DFT results

compound & symmetry & case & method & volume per atom [Å³ per atom] & measured \\
\hline
Be$_{2}$SnGePAs$_{3}$ & P1, #1 & - & r2SCAN & 20.4 & - \\
B$_{4}$PAsSb$_{2}$ & Amm2, #38 & at a pressure of 1 GPa & PBEsol & 15.0 & - \\
BiInF$_{6}$ & P$\bar{3}$, #147 & - & PBEsol & 17.5 & - \\
CdSn$_{4}$Se$_{5}$ & R$\bar{3}$m, #166 & - & PBEsol & 25.6 & - \\
KAsS$_{3}$ & Immm, #71 & - & r2SCAN & 28.0 & - \\
BeCaO$_{2}$ & I$\bar{4}$2d, #122 & - & PET-OMat-S (machine-learned potential) & 10.4 & - \\
CaAlBSnO$_{6}$ & R3, #146 & - & PBEsol & 11.8 & - \\
S1 Sb2 Se1 Te1 & #12 & (100) in-plane biaxial strain of -2% & vdW-DF2 & 31.7 & - \\
KSmSe2 & R-3m & - & PBEsol & 29.6 & - \\
Pt$_{2}$NiCu$_{9}$ & Cmmm, #65 & +3% equibiaxial strain in (001) & PET-OMat-S (machine-learned potential) & 12.6 & - \\
WRu$_{4}$ & I4/m, #87 & - & HSE12s & 13.7 & - \\
PbS (lead monosulfide) & P6$_{3}$mc, #186 & -1% equibiaxial strain in (0001) & r2SCAN+rVV10 & 29.3 & unstrained PbS (Fm-3m): volume = 26.15 Å³/atom (diffraction) \\
ordered Ta$_{0.5}$Nb$_{0.5}$N & Pmm2, #25 & Pmm2 atomic arrangement with 33% mixed pairs & PBEsol & 11.2 & - \\
Cs2PbZn2S4 & C2/m & +0.8% biaxial strain in the (001) plane & PBEsol & 27.0 & - \\
Pb$_{2}$CdSnTe$_{4}$ & R$\bar{3}$m, #166 & - & PBEsol & 31.1 & - \\
Al$_{6}$N$_{3}$P$_{2}$As & Pmm2, #25 & at a pressure of 16 GPa & PBEsol & 11.3 & - \\